Computed values

Formula	Symmetry	Case	Method	Result	experimental value
Li2VInO4	P2/m, #10	-	SevenNet-0 (machine-learned potential)	volume 10.5 Å³ per atom	-
CuSe	P63mc	-	PET-OMAD-S (machine-learned potential)	volume 19.7 Å³ per atom	CuSe (P63/mmc): volume 19.31 Å³/atom (diffraction)
CrTaO4	Cmmm	-3% biaxial strain in the (001) plane, other dimensions held	DFT-HSE06	net moment 0.50 μB per atom	-
titanium diselenide (TiSe2)	-	sheet	revPBE	work function 5.22 eV	-
cesium peroxide (CsO)	Immm, #71	-	DFT-PBEsol	lattice constant a 4.289 Å; lattice constant b 6.360 Å; lattice constant c 7.446 Å; density 4.870 g/cm³; mean distance to the nearest neighbour 2.205 Å; shortest distance from Cs to its first shell of neighbours 2.916 Å	a = 4.322 Å (experimental cell quoted beside DFT, on the paper's own axes), density 4.74 g/cm³ (powder, X-ray density)
cristobalite-like boron phosphate	-	-3% biaxial strain in the (001) plane, other dimensions held	PBE+D3(BJ)	energy relative to the unstrained cell 7.325 meV/atom; mean in-plane stress, positive in tension -3.821 GPa	-
Au7Ag3Sn2Bi3	P3m1, #156	at 1.5 GPa	TPSS	density of states within about 0.4 eV of the Fermi level 0.350 states/eV per atom	-
ordered Ge0.75Si0.25O2	P2, #3	-1% biaxial strain in the (001) plane	PET-OMat-S (machine-learned potential)	volume 9.0 Å³ per atom	-
lonsdaleite (C)	P63/mmc	at 2 GPa	LCBOP (force field)	volume 5.6 Å³ per atom	C (P63/mmc) at ambient pressure: volume 5.66 Å³/atom (diffraction)
sinoite (disilicon dinitride oxide)	-	+2.4% uniaxial strain along [010], other dimensions held	PBE0@PBE	theoretical band gap 7.01 eV	-
In2PAs	P3m1	P3m1 order with 50% unlike pairs	GFN1-xTB (tight binding)	energy relative to the P3m1 order with 25% unlike pairs -4.868 meV/atom	-
TiSnS4	-	sheet, +3% biaxial strain in its plane	MACE-MPA-0 (machine-learned potential)	energy relative to the unstrained cell 16.13 meV/atom; mean in-plane stress, positive in tension 2.158 N/m	-